First-principles data

Compound  Symmetry  System  measured  Functional  Remark  Result
SrCu4Sb2  R-3m  -  -  DFT-PBEsol  without LO-TO splitting  highest phonon wavenumber at q = 0 (without LO–TO splitting) 196 cm^-1
V3Ti2C4  C2/m, #12  pressurized to 8 GPa  -  DFT-r2SCAN  -  maximum first-shell bond length around carbon 2.120 Å; relative volume variation -3.118 %
RuTi2Si2  Immm, #71  -  -  DFT-HSE06  -  density of states within about 0.2 eV of the Fermi energy 0.489 states/eV per atom; Hill-averaged shear modulus GH 101.8 GPa; Young's modulus (Voigt–Reuss–Hill average) 259.9 GPa; νH 0.276; vL (polycrystal) 7.538 km s⁻¹; vt (polycrystal) 4.190 km s⁻¹
Mn3PdPt2Ni6  C2/m  -  -  SevenNet-0 (machine-learned potential)  -  ΔHf -0.1 eV/atom
TaW5  P-3m1  -  -  SevenNet-l3i5 (machine-learned potential)  -  average volume per atom 16 Å³ per atom
TiVSi2C4  P3m1, #156  fixed WTiSi2C4 cell  -  DFT-HSE06  without LO-TO splitting  highest phonon wavenumber at q = 0 (without LO–TO splitting) 819 cm^-1
ordered Na0.5Li1.5Se  P-4m2, #115  -  -  PET-MAD-S 1.6+D3(BJ) (machine-learned potential)  -  incompressibility 34 GPa
ordered Si0.5Sn0.5  P63mc, #186  -  -  GFN1-xTB (tight binding)  -  softest optical mode frequency at q = 0 (negative if unstable) 26.38 cm^-1
Al3Ta2  Fdd2, #43  -  -  HISS+SOC  -  calculated Eg 0.0 eV
ZnV5  Cmmm, #65  -  -  LDA+SOC  -  calculated Eg 0.0 eV
ZrSe  P4/nmm, #129  -  -  DFT-PBEsol  -  average volume per atom 20 Å³ per atom
BiAlScLiO6  R3, #146  -  -  DFT-HSE06  doubtful: it includes the strain energy of another functional's geometry  energy of mixing ΔE_mix (reference states: LiSc2BiO6 and LiAl2BiO6, both in space group R3) 26.16 meV per atom
CuKS  P63/mmc, #194  -  -  MACE-MPA-0 (machine-learned potential)  -  stiffness matrix element C44 15.21 GPa; νH 0.245; vL (polycrystal) 4.465 km s⁻¹; vt (polycrystal) 2.596 km s⁻¹; elastic Debye temperature θD 303.9 K
GaPbTlF6  P3, #143  -  -  MS2  -  ΔHf -2.2 eV/atom
YTiInAl  P4mm  -  -  DFT-r2SCAN  not the ground state; doubtful  largest local magnetic moment (spin contribution) 1.137 Bohr magnetons
BiPbAg  C2/m, #12  -  -  DFT-PBEsol  -  Hill-averaged shear modulus GH 14.11 GPa; Young's modulus (Voigt–Reuss–Hill average) 39.26 GPa; νH 0.391; vL (polycrystal) 2.743 km s⁻¹; vt (polycrystal) 1.161 km s⁻¹; elastic Debye temperature θD 129.2 K
BiScO4  C2/c, #15  fixed YBiO4 cell  -  PET-OMat-S (machine-learned potential)  -  softest optical mode frequency at q = 0 (negative if unstable) 86.05 cm^-1
CrHfSi2C4  P3m1, #156  -  -  rMS-RPBEl  -  average volume per atom 12 Å³ per atom
GeS2O8  C2/m, #12  -  -  HSE06+D3  doubtful: it relaxed to a cell whose proportions differ from the given one's by over 8%  calculated Eg 5.8 eV
GaSnAgF6  P3, #143  under biaxial strain of -3% in the (0001) plane  -  DFT-r2SCAN  -  softest optical mode frequency at q = 0 (negative if unstable) 64.98 cm^-1; average electronic part of the relative permittivity 3.038; direction-averaged n(0) 1.743; ne − no -0.088
rock-salt GeSe  Fm-3m  -  GeSe (Pnma): volume 22.57 Å³/atom (diffraction)  DFT-PBEsol  -  average volume per atom 22 Å³ per atom
Al6CuBa  P4/mmm, #123  -  -  DFT-HSE06  -  density of states within about 0.2 eV of the Fermi energy 0.272 states/eV per atom
In8PdNi3  Pm-3m, #221  -  -  DFT-PBEsol  -  softest optical mode frequency at q = 0 (negative if unstable) 75.23 cm^-1
ScAlGe  P-62m  -  -  PET-OMat-S (machine-learned potential)  -  Hill-averaged shear modulus GH 42.02 GPa; Young's modulus (Voigt–Reuss–Hill average) 107.8 GPa; stiffness matrix element C11 147.3 GPa; stiffness matrix element C12 66.63 GPa; stiffness matrix element C13 47.66 GPa; stiffness matrix element C33 130.4 GPa